First-principles data

Within r2SCAN+U, BaSrCeCrO₆ in P1, no. 1 is found to have an atomic volume of 14.0 Å3/atom. Within r2SCAN+rVV10, C18H30CoN8O10 in P-1 is found to have an atomic volume of 8.6 Å3/atom. C₃₂H₃₀Ag₂N₄O₈ in P1̄, no. 2 was studied in r2SCAN+rVV10, where its atomic volume equals 9.1 Å3/atom. Cs2TiBr6 in Fm-3m was studied in r2SCAN+rVV10, where its atomic volume equals 33.2 Å3/atom. Within r2SCAN meta-GGA, Ag₂In in C2/c, no. 15 is found to have an atomic volume of 18.9 Å3/atom. Within r2SCAN meta-GGA, KOsF₆ in R3̄, no. 148 is found to have an atomic volume of 14.6 Å3/atom. Experimentally, it has a volume of 15.14 Å³/atom (diffraction). Within r2SCAN+U, EuMn₂O₅ in Pbam, no. 55 is found to have an atomic volume of 11.4 Å3/atom. In experiments on it, the volume is 11.26 Å³/atom (diffraction). V4Mo3Fe in P4/mmm was studied in r2SCAN meta-GGA, where its atomic volume equals 13.9 Å3/atom. Within r2SCAN meta-GGA, Sm₃Mn₄Sn₄ in Immm, no. 71 is found to have an atomic volume of 23.2 Å3/atom. Sc₆NpO₁₂ in R3̄, no. 148 was studied in r2SCAN+U, where its atomic volume equals 11.8 Å3/atom. LaAu₂Al₃ in P6/mmm, no. 191 was studied in r2SCAN meta-GGA, where its atomic volume equals 19.7 Å3/atom. Within r2SCAN meta-GGA, Yb3Ge8 in P-1 is found to have an atomic volume of 21.2 Å3/atom. As measured, it has a volume of 21.10 Å³/atom (diffraction).